Crystal	Symmetry	Case	measured	Method	Calculated band gap [eV]
CdZnSe2	P3m1	-	CdZnSe2 (alloy, F-43m): band gap = 2.1 eV (experimental value quoted from Adachi's 2009 compilation)	DFT-PBE	0.62
wurtzite cadmium(II) oxide	-	(0001)-plane biaxial strain: +2%	unstrained CdO (Fm-3m): optical gap = 2.5 eV (direct)	PBE0	1.82
KTiHf2O6	No. 225	-	-	DFT-PBEsol	0.00
AlB3P4	P-43m	-	-	GW (G0W0@PBEsol)	1.50
W2Co	No. 69	in the Fe2Co lattice	-	DFT-r2SCAN	0.00
MgGe2O3	No. 99	-	-	DFT-r2SCAN	1.30
GaAl2PAs2	No. 156	-	-	HSE06@PBE	1.97
W4S3Se4Te	No. 156	pressurized to 0.5 GPa	-	HSE06@PBE	0.97
ordered Sn0.5Ge0.5N	No. 46	(001)-plane biaxial strain: +1.5%	-	HSE06@PBE	1.21
CrCTe	Pmn21	-	-	DFT (LDA)	0.00
Mg2CdZnO4	No. 156	ordered P3m1 structure with 40% unlike-atom pairs	-	HSE06@PBE	2.34
ZrReS4	No. 187	-	-	r2SCAN+SOC	0.00